1. K2RbS6Yb3 (C2/m): DFT (r2SCAN) (remark: doubtful: a missing or small moment may come from starting with too little spin, or none) theoretical E_gap 0.00 eV
2. tetragonal O4Pb3, uniaxial [110] strain of -1.2%: hybrid DFT (HSE06) theoretical E_gap 2.05 eV; vs lab value: unstrained O4Pb3 (red lead, P42/mbc): band gap 2.25 eV
3. Cd5S2Se2Te (P1), Cm atomic arrangement with 47% mixed pairs: HSEsol theoretical E_gap 0.00 eV
4. Sn3Bi2Se3Te3 (C2/m), +3% biaxial strain in the (010) plane, other dimensions held: hybrid DFT (HSE06) theoretical E_gap 0.00 eV
5. Cd2Hg2S2Se3Zn (Cm): GW (G0W0@r²SCAN) theoretical E_gap 0.86 eV
6. BN (F-43m), +2% biaxial strain in the (111) plane, other dimensions held: GW (G0W0@PBE) theoretical E_gap 6.00 eV; vs lab value: unstrained BN (zincblende, F-43m): band gap 6.4 eV (300 K)
7. RuPt (P4/mmm): LDA (VWN) theoretical E_gap 0.00 eV
8. Al5As4P (I-4): hybrid DFT (HSE06) theoretical E_gap 2.14 eV
9. A15 Zr3Sn (Pm-3n): DFT (r2SCAN) theoretical E_gap 0.00 eV; vs lab value: band gap 0 eV (A15, a metal, no gap)
10. In2Se (Fmm2), at 3 GPa: hybrid DFT (HSE06) theoretical E_gap 0.00 eV
11. Cl (Cmce): GLLB-SC theoretical E_gap 4.24 eV
12. Br (P21/c): evGW0@r²SCAN theoretical E_gap 2.70 eV
13. CaInLaSn (Amm2): SG4 theoretical E_gap 0.00 eV
14. C14H14B2N2O12Pt (P-1), at 1.5 GPa: rev-vdW-DF2 theoretical E_gap 1.39 eV
15. CSi (P3m1), (11-20)-plane biaxial strain: -2%: r²SCAN50 theoretical E_gap 4.97 eV; vs lab value: unstrained CSi (4H, P63mc): band gap 3.26 eV (300 K)
16. Au3CuNi8 (P-6m2): DFT (r2SCAN) theoretical E_gap 0.00 eV
17. Ag2Ga2MgY2 (P1), ordered, space group Cm: DFT (r2SCAN) theoretical E_gap 0.00 eV
18. AlCo2 (P63/mmc): PBEsol+DMFT theoretical E_gap 0.00 eV
19. Cd6Si2NF (Fm-3m): DFT (LDA) theoretical E_gap 0.00 eV
20. Y3TiN (Pm-3m): N12-SX theoretical E_gap 0.00 eV
21. SnI2 (Pnma): GW (G0W0@LDA) theoretical E_gap 2.80 eV; vs lab value: SnI2 (C2/m): band gap 2.4 eV
22. Pb2Se3 (R-3c), (0001)-plane biaxial strain: +1%: vdW-DF theoretical E_gap 0.00 eV
23. C4Cu4Lu3Y (Cmmm): DFT (PBEsol) theoretical E_gap 0.00 eV
24. PTa (P-62m): DFT (r2SCAN) theoretical E_gap 0.00 eV; vs lab value: PTa (I41md): band gap 0 eV (metallic, no gap)
25. C4F12O5Sb2 (C2/c), at 4 GPa: r²SCAN+D4 theoretical E_gap 4.81 eV
26. CaCoO8S2 (C2/m), +1% strain along [100], no Poisson relaxation: evGW@r²SCAN theoretical E_gap 7.97 eV
27. PtY2Zn (P4/mmm), at the lattice parameters of Y2NiZn: WC theoretical E_gap 0.00 eV
28. Ag2Al6MoNi (Amm2), at 9 GPa: hybrid DFT (HSE06) theoretical E_gap 0.00 eV
29. C6H14F2N2O10Sn2 (P-1), at 1 GPa: GLLB-SC theoretical E_gap 4.06 eV
30. Cu2Ge2SSe3 (I4/mmm), at 4 GPa: hybrid DFT (HSE06) theoretical E_gap 0.00 eV
31. O6SeY2 (I-42m), (110)-plane biaxial strain: -1%: AM05 theoretical E_gap 3.76 eV
32. GeHf3O8 (Cmmm): hybrid DFT (HSE06) theoretical E_gap 2.80 eV